DFT results

formula; symmetry; system; experiment; functional; remark; volume [Å3/atom]
lithium indium germanide LiIn₂Ge₂; I4₁/amd; -; -; WC; -; 23.1
ordered NiSi₀.₇₅Ge₀.₂₅; Pm; -; -; r2SCAN; -; 12.2
simple cubic Bi; -; -; Bi (R-3m): volume 35.38 Å³/atom (diffraction); rev-vdW-DF2; -; 34.6
ordered ZnS₀.₆Se₀.₄; R3m; -; -; PBEsol; -; 20.5
cadmium nickel fluoride CdNiF₄; P4/mmm; -; -; LDA; not the ground state; 11.0
γ-Si₃N₄; Fd-3m; -; Si3N4 (P63/m): volume 10.39 Å³/atom (150 K, diffraction); r2SCAN+D4; -; 8.2
antifluorite Mg2Sn; Fm-3m; -; volume 25.80 Å³/atom (diffraction); CHGNet 0.3.0 (machine-learned potential); -; 26.4
ordered Hf₀.₄Zr₀.₆N; R-3m; -; -; PET-OMAD-S (machine-learned potential); -; 11.6
potassium tin sulfide KSnS₂; R-3m; +1% uniaxial strain along [0001]; unstrained KSnS2 (R-3m): volume 24.89 Å³/atom (diffraction); PBE; -; 26.7
lithium silver fluoride Li₄AgF₅; I4/mmm; -; -; PBE; -; 11.1
Ti₃Hf₂C₂N₃; I4/mmm; +2.4% biaxial strain in the (001) plane; -; LDA; -; 10.8
vanadium aluminum oxide VAlO₃; R-3; -; -; PBEsol; -; 9.2
stishovite (SiO₂); P4₂/mnm; -; volume 7.77 Å³/atom (300 K, diffraction); PBE+D3(BJ); -; 7.9
lanthanum arsenide LaAs; F-43m; -; LaAs (Fm-3m): volume 28.72 Å³/atom (diffraction); LDA; -; 37.4
yttrium scandium nitride YScN₂; P4/mmm; -; -; PBEsol; -; 12.8
mercury manganese sulfide HgMnS₂; Cm; -; -; AM05; -; 22.8
Hf2TaNi2Si3; Cm; -; -; SevenNet-0 (machine-learned potential); -; 14.8
Al₃Ga₂Sb₃As₂; R3m; -; -; LDA; -; 25.8
lead hafnium titanium oxide Pb₂HfTiO₆; Fm-3m; +1.5% biaxial strain in the (001) plane; -; r2SCAN; -; 13.2
B1-MoN; Fm-3m; -; MoN (P63mc): volume 10.01 Å³/atom (diffraction); PBE; -; 10.3
lanthanum yttrium aluminum oxide LaYAl₂O₆; R32; -; -; revPBE; -; 11.0
gold copper antimonide AuCuSb; Pmm2; -0.5% biaxial strain in the (001) plane; -; PET-OMAD-S (machine-learned potential); -; 18.1
vanadium nickel silicide VNiSi; F-43m; -; -; MACE-MPA-0 (machine-learned potential); -; 13.7
Li2BiNbO6; R3; +1% uniaxial strain along [0001]; -; PBEsol; -; 11.1
YCo₄Ga₈ intermetallic; I4/mmm; -; -; PBE; -; 14.5
GaAl₃As₂Sb₂; P3m1; -; -; PBE; -; 26.9
In6WO12; R-3; +1% uniaxial strain along [1-100]; unstrained In6WO12 (R-3): volume 12.19 Å³/atom (diffraction); SevenNet-l3i5+D3(BJ) (machine-learned potential); -; 12.7
ZrTi3Si4; Pmm2; -; -; PBEsol; -; 15.2
MnFe₃ intermetallic; P-6m2; -; -; r2SCAN; -; 10.0
niobium vanadium oxide NbVO₅; Cm; -1.2% biaxial strain in the (001) plane; -; r2SCAN; -; 13.0
barium strontium titanium oxide Ba₂SrTi₃O₉; Cmmm; at 20 GPa; -; rigid-ion Morse (force field); -; 11.4
copper selenide CuSe; Fm-3m; -; CuSe (P63/mmc): volume 19.31 Å³/atom (diffraction); PBE+D3(BJ); -; 16.3